Simulation summary

compound  symmetry  case  method  remark  mean atomic volume [Å3/atom]  experiment
NbMoN₂  P-6m2  (0001) biaxial strain, ε = -2%  PBE  -  10  -
LaYAl2O6  I-42m  -1.2% uniaxial strain along [100]  PET-MAD-S 1.6 (machine-learned potential)  -  10  -
VTi3Si2Ge2  Pm  +2.4% biaxial strain in the (010) plane  r2SCAN  -  15  -
Mg₂HgS₂Se  P3m1  -  TPSS  -  25  -
α-quartz BeF₂  P3₁21  (0001) biaxial strain, ε = +1.5%  MACE-MPA-0+D3(BJ) (machine-learned potential)  -  12  unstrained BeF2 (P3121): volume 11.21 Å³/atom (100 K, diffraction)
Ni₂BiPO₆  Cmcm  -  PBE+U  -  12  -
MgZnO₂  Cm  uniaxial [100] strain of -2%  PBE  -  12  -
CoNiSi  F-43m  -  PET-OMat-S (machine-learned potential)  -  13  -
GeSiO₄  P2  -  PBEsol  -  13  -
ScAlO₃  C2/m  (001) biaxial strain, ε = -0.8%  MACE-MPA-0 (machine-learned potential)  -  11  unstrained ScAlO3 (Pnma): volume 9.30 Å³/atom (diffraction)
wurtzite BP  P6₃mc  pressurized to 2.5 GPa  LDA  -  11  BP (F-43m) at ambient pressure: volume 11.77 Å³/atom (diffraction)
NaNbO₃  Pm-3m  -  PBE  -  13  volume 12.24 Å³/atom (diffraction)
hexagonal WSi2  P6422  -  r2SCAN  -  13  WSi2 (I4/mmm): volume 13.48 Å³/atom (diffraction)
antiperovskite Ca₃SnO  -  -  SevenNet-l3i5 (machine-learned potential)  -  23  volume 22.59 Å³/atom (diffraction)
In₂GaNAs₂  P3m1  -  RPBE  -  24  -
PtOSe  P3m1  -  LDA  -  14  -
WS₃  P4/mbm  -  PET-OMat-S (machine-learned potential)  doubtful: it relaxed to a cell whose proportions differ from the given one's by over 8%  40  -
CdZn5O6  Cm  +2.4% biaxial strain in the (100) plane  LDA  -  12  -
δ-Al₃Ni₂  -  -  EAM (force field)  -  16  -
CdB₂HfO₆  R-3  pressurized to 4.5 GPa  PBEsol  -  11  -
AgInO₂  P4/mmm  -  PBE+D3(BJ)  -  15  AgInO2 (R-3m): volume 14.63 Å³/atom (diffraction)
PbO  Cmce  -  rev-vdW-DF2  -  19  PbO (P4/nmm): volume 19.83 Å³/atom (295 K, diffraction)
AgAl  Pmmn  (010) biaxial strain, ε = +1.2%  PET-MAD-S 1.6 (machine-learned potential)  -  17  unstrained AgAl (R-3m): volume 17.18 Å³/atom (diffraction)
HfZrTi₂S₈  P3m1  -  PET-MAD-S 1.6+D3(BJ) (machine-learned potential)  -  21  -
NaYIr₅Ag₅  Cmm2  pressurized to 6 GPa  MACE-MPA-0 (machine-learned potential)  -  18  -
Zr₄Fe₂In₅  P2/m  -  PBE  -  21  -
Cu2Se  Pn-3m  -  r2SCAN  -  23  Cu2Se (F-43m): volume 16.60 Å³/atom (diffraction)
Ti₂PdNiSi₂  P2₁/m  -  PBE  -  14  -
Ga2AlSbAs2  P3m1  -1% uniaxial strain along [11-20]  PET-OMat-S+D3(BJ) (machine-learned potential)  -  25  -
SiGe  I-4m2  -  LDA  -  16  -
InAlO₃  R32  uniaxial [0001] strain of +1.5%  SevenNet-0 (machine-learned potential)  -  11  -
Sc₃In₂Al₃N₈  Cm  ordered, space group Cm, 67% unlike pairs  PET-OMAD-S+D3(BJ) (machine-learned potential)  -  10  -